Calculated properties

Compound & Space group & Method & Remark & Result & experiment \\
\hline
Ba3Dy2P4S16 & Pbcn & optB88-vdW & - & ΔE_f -1.28 eV atom⁻¹ & - \\
Na2WO4 & Fd-3m & r²SCAN+D3 & - & ΔE_f -2.36 eV atom⁻¹ & formation enthalpy = -2.287 eV/atom (reaction calorimetry) \\
MnNb2O6 & Pbcn & r²SCAN+D3 & D3 may have made this false & calculated E_g (direct) 2.09 eV & - \\
Heusler Rh2CuSn & Fm-3m & DFT (PBEsol) & - & unit-cell parameter a 6.127 Å & a = 6.146 Å (Heusler) \\